Within r²SCAN+D3(BJ), high-pressure rhombohedral ClKO$_3$ is found to have a calculated width of the largest electronic gap close to E$_F$ of 5.529 eV and a calculated energy gap between occupied and unoccupied states of 5.529 eV. As measured, ClKO3 (P21/m) has a band gap of 8.0 eV (reflection and photoemission yield spectra).